compound, space group, case, observed, method, remark, result
TaNb7C4N4, "C2, #5", +1.6% biaxial strain parallel to (001), -, r²SCAN, -, "density of states within about 0.4 eV of the Fermi level 0.527 states/eV per atom; energy relative to the unstrained cell 9.071 meV/atom; mean in-plane stress, positive in tension 8.032 GPa"
Hg5Se2Te3, R3m, +1% biaxial strain in the (001) plane, -, r²SCAN, -, "energy relative to the unstrained cell 1.585 meV/atom; mean in-plane stress, positive in tension 0.750 GPa"
SnSi2, "Fm-3m, #225", -, -, GGA-PBEsol, -, formation energy 0.69 eV/atom
rutile-type ZrO2, "P42/mnm, #136", "(001) in-plane biaxial strain of +1%, no out-of-plane cell relaxation", ZrO2 (phase not stated): static permittivity = 25 (gate dielectric), GGA-PBEsol, -, static dielectric constant 39.2
GeSi5N8, "I-4, #82", +4.5% biaxial strain parallel to (100), -, HSE06@PBE, -, computed band gap 4.69 eV
Y3AlN4, "Cmmm, #65", atomic ordering with Imma symmetry, -, WC, doubtful: it includes the strain energy of another functional's geometry, formation energy -1.77 eV/atom
CdMnNb2O7, "Ima2, #46", -, -, PBE+U, -, volume 13.3 Å³/atom
CuFeV4O12, P-1, -, -, DFT-LDA, -, shear modulus (Hill average) 27.12 GPa; Young's modulus (Hill average) 66.41 GPa; largest spin moment on one atom 3.386 μB; Poisson's ratio (Hill average) 0.224; longitudinal speed of sound in a polycrystal 4.374 km/s; transverse speed of sound in a polycrystal 2.608 km/s
LiAuS2, Pnnm, -, -, GGA-PBEsol, without LO-TO splitting, highest zone-center phonon 327 cm-1
Sn2SeTe, "Cm, #8", uniaxial strain ε = +0.75% along [001], -, GGA-PBEsol, -, volume 28.7 Å³/atom
GeSc2SeTe3, -, sheet, -, r²SCAN, doubtful, work function 5.02 eV
L12 Pt3Sn, "Pm-3m, #221", at 7.5 GPa, Pt3Sn (Pm-3m) at ambient pressure: volume = 16.00 Å³/atom (diffraction), GGA-PBE, -, volume 16.3 Å³/atom